{"compound": "orthorhombic lanthanum ferrite", "method": "HSEsol", "spin moment of Fe [μB]": 3.94, "measured": "ordered moment = 3.9 μB (orthorhombic perovskite, for Fe)"}
{"compound": "L12 FeNi3", "space_group": "Pm-3m", "method": "r2SCANh", "spin moment of Fe [μB]": 3.45, "spin moment of Ni [μB]": 0.96, "measured": "ordered moment = 2.97 μB (for Fe, neutron diffraction), ordered moment = 0.65 μB (for Ni, neutron diffraction)"}
{"compound": "PbFeO(BO3)", "space_group": "Pnma", "method": "MS2", "spin moment of Fe [μB]": 0.83}
{"compound": "cementite (iron carbide)", "space_group": "Pnma", "method": "r2SCAN+D4", "spin moment of Fe [μB]": 2.44}
{"compound": "szomolnokite (FeSO4·H2O)", "space_group": "C2/c", "method": "optB88-vdW", "spin moment of Fe [μB]": 3.33}
{"compound": "orthoferrite YFeO3", "method": "rVV10", "spin moment of Fe [μB]": 3.49}
{"compound": "gamma′-tetrairon nitride", "space_group": "Pm-3m", "method": "vdW-DF-cx", "spin moment of Fe [μB]": 2.96, "measured": "ordered moment = 2.01 μB (γ', for Fe, Fe(II) face-centre site, neutron or hyperfine field)"}
{"compound": "R-phase bismuth ferrite", "method": "r2SCAN+D3", "spin moment of Fe [μB]": 3.74, "measured": "ordered moment = 3.9 μB (for Fe, give or take 0.2, including the spin that spreads onto neighbouring oxygen, at 5 K, by inelastic neutron scattering, on a single crystal)"}
{"compound": "cubanite (CuFe2S3)", "space_group": "Pnma", "method": "AM05", "remark": "it relaxed far from the starting structure", "spin moment of Fe [μB]": 0.94, "measured": "ordered moment = 3.2 μB (orthorhombic cubanite, single crystal, for Fe, neutron diffraction)"}
{"compound": "D03 triiron silicide", "method": "B3LYP", "spin moment of Fe [μB]": 2.91, "measured": "ordered moment = 1.35 μB (DO3 ordered, for Fe, polarized neutron diffraction)"}
{"compound": "D03 Fe3Ga", "space_group": "Fm-3m", "method": "revTPSS", "spin moment of Fe [μB]": 2.40, "measured": "ordered moment = 1.5 μB (for Fe, 298 K, site A)"}
{"compound": "cubic FeV2O4", "method": "vdW-DF-cx", "spin moment of Fe [μB]": 3.05, "spin moment of V [μB]": 1.46, "measured": "ordered moment = 0.85 μB (spinel, for V)"}
{"compound": "hexagonal iron germanide", "method": "r²SCAN", "spin moment of Fe [μB]": 2.37, "measured": "ordered moment = 1.5 μB (B35-type hexagonal kagome (CoSn type), single crystal, for Fe, neutron scattering)"}
{"compound": "CaFeSi2O6", "space_group": "C2/c", "method": "r2SCAN+rVV10", "spin moment of Fe [μB]": 3.43}
{"compound": "Fe2As (diiron arsenide)", "space_group": "P4/nmm", "method": "RPBE", "spin moment of Fe [μB]": 2.60, "measured": "ordered moment = 1.28 μB (for Fe, neutron diffraction)"}
{"compound": "NaFeO2 (sodium ferrite)", "space_group": "Pna2_1", "method": "r2SCAN+D3", "spin moment of Fe [μB]": 3.52, "measured": "ordered moment = 4.2 μB (β, for Fe, 290 K)"}
{"compound": "mullite-type Bi2Fe4O9", "system": "on the r2SCAN+U structure", "method": "r2SCAN with its own U and V", "spin moment of Fe [μB]": 4.01, "measured": "ordered moment = 3.52 μB (single crystal, for Fe, 15 K, single-crystal neutron diffraction)"}
{"compound": "Ca3Fe2Si3O12", "space_group": "Ia-3d", "method": "optB86b-vdW", "spin moment of Fe [μB]": 3.84}
{"compound": "tetragonal Fe2B", "space_group": "I4/mcm", "method": "GGA-PBE", "spin moment of Fe [μB]": 1.87, "measured": "ordered moment = 1.9 μB (tetragonal CuAl2-type, for Fe)"}
{"compound": "FeAl (iron monoaluminide)", "space_group": "Pm-3m", "method": "B3LYP", "spin moment of Fe [μB]": 2.66, "measured": "ordered moment = 0 μB (for Fe)"}
{"compound": "B20 iron monosilicide", "method": "MS2", "spin moment of Fe [μB]": 0.00}
{"compound": "L12-ordered Fe3Pt", "method": "B3LYP", "spin moment of Fe [μB]": 3.25, "spin moment of Pt [μB]": 0.29, "measured": "ordered moment = 2.7 μB (for Fe), ordered moment = 0.5 μB (ordered fcc, for Pt)"}
{"compound": "Fe2(SeO3)3 (ferric selenite)", "space_group": "P6_3/m", "method": "r²SCAN", "spin moment of Fe [μB]": 3.84}
{"compound": "beta-ferrous sulfate", "method": "r2SCAN+D4", "spin moment of Fe [μB]": 3.38, "measured": "FeSO4 (orthorhombic, Cmcm): ordered moment = 4.1 μB (for Fe, 4.2 K)"}